r2SCAN gives B2 Mo1 O6 in P222$_1$ a calculated E$_g$^dir of 3.10 eV.
HSE06 predicts that Ba1 Cu2 S4 Th1 in C2/m has a calculated E$_g$^dir of 2.04 eV and a calculated electronic band gap E$_g$ with SOC included of 1.78 eV.
HSE06 gives Cd2O(CO3) in Pnma a calculated E$_g$^dir of 3.29 eV, a calculated electronic band gap E$_g$ with SOC included of 3.29 eV, a volumetric mass density of 5.39 g cm⁻³ and an energy relative to the most stable decomposition products of 52 meV atom⁻¹.
HSE06 gives Ba1 Ca1 Cd1 Ga2 Ge1 O8 in Pc a calculated E$_g$^dir of 4.23 eV.
HSE06 predicts that Ca1 O4 Sr1 Ti1 in Pbcm has a calculated E$_g$^dir of 3.59 eV and a calculated electronic band gap E$_g$ with SOC included of 3.59 eV.
HSE06 predicts that B3 Gd2 Li1 O10 Si1 in P$\bar{1}$ has a calculated E$_g$^dir of 6.83 eV.
HSE06 gives Cu1 Ga2 O6 P1 in C2/m a calculated E$_g$^dir of 3.16 eV, a calculated electronic band gap E$_g$ with SOC included of 3.15 eV, a volumetric mass density of 2.86 g cm⁻³ and an energy relative to the most stable decomposition products of 30 meV atom⁻¹.
r2SCAN gives Hf2 La1 N10 Ta2 Y3 in Pm a calculated E$_g$^dir of 1.13 eV.
HSE06 predicts that Ir6 Pt1 S6 Sb6 Te4 in P1 has a calculated E$_g$^dir of 1.13 eV and a calculated electronic band gap E$_g$ with SOC included of 0.94 eV.
HSE06 gives RbYS2 in R-3m a calculated E$_g$^dir of 4.02 eV and a calculated electronic band gap E$_g$ with SOC included of 3.26 eV. Experimentally, RbYS2 (R-3m) has a band gap of 4.04 eV (doped, band edge in photoluminescence excitation).
HSE06 gives ordered AlSb$_{0.75}$As$_{0.25}$ in P$\bar{4}$3m a calculated E$_g$^dir of 1.57 eV.
HSE06 predicts that N10 Si3 Y6 in R$\bar{3}$c has a calculated E$_g$^dir of 2.88 eV and a calculated electronic band gap E$_g$ with SOC included of 2.70 eV.
r2SCANh predicts that Ge1 Hf1 Ni1 in F$\bar{4}$3m has a calculated E$_g$^dir of 1.95 eV, a calculated electronic band gap E$_g$ with SOC included of 0.94 eV, a volumetric mass density of 10.50 g cm⁻³ and an energy relative to the most stable decomposition products of -121 meV atom⁻¹.
HSE06 predicts that ordered CuIn$_{0.5}$Ga$_{0.5}$O$_2$ in P$\bar{3}$m1 has a calculated E$_g$^dir of 3.02 eV.
HSE06 gives Bi1 S3 Tm1 in P2$_1$3 (remark: 4f levels left out) a calculated E$_g$^dir of 2.89 eV.
HSE06 gives Be4 Mo1 N4 in P6$_3$mc a calculated E$_g$^dir of 2.42 eV and a calculated electronic band gap E$_g$ with SOC included of 2.15 eV.